DFT results

rVV10 run on trigonal Zr3S4Se2 (#164), vanadium replacing zirconium (next to 6 S), 8.33% V finished: cell spin magnetic moment = 1.087 μ_B, largest on-site spin moment = 1.141 μ_B
HSE06 hybrid DFT run on tetragonal SnCu8 (#139), neutral tin-on-copper antisite (next to 10 Cu and 2 Sn), 27-atom cell, Cu-rich (remark: doubtful: it includes the strain energy of another functional's geometry) finished: defect formation energy = 1.26 eV
HSEsol run on tetragonal RuCaBN (#129), (100) surface plane, 7.1 Å film finished: calculated Eg = 0.00 eV
DFT-LDA run on rhombohedral Al3B2P3As2 (#160), neutral aluminum monovacancy (next to 4 P), 70-atom cell (remark: doubtful) finished: cell spin magnetic moment = 0.498 μ_B, largest on-site spin moment = 0.098 μ_B
HSE06 hybrid DFT run on tetragonal ZnAs2 (#96), (001) surface plane, 19.3 Å film (remark: doubtful) finished: calculated min. direct gap = 2.177 eV; vs measured: bulk ZnAs2 (monoclinic, P21/c): band gap 1.05 eV (exciton optical spectroscopy)
DFT (PBEsol) run on In2Te3, sheet finished: calculated largest energy gap near the Fermi level = 0.686 eV, calculated HOMO-LUMO gap = 0.686 eV
HSE06 hybrid DFT run on hexagonal Al3NiNb2 (#194) finished: calculated Eg = 0.00 eV
r2SCAN+rVV10 run on orthorhombic Ni2CoTe2 (#72), (010) surface plane, 10.4 Å film finished: electron work function = 4.44 eV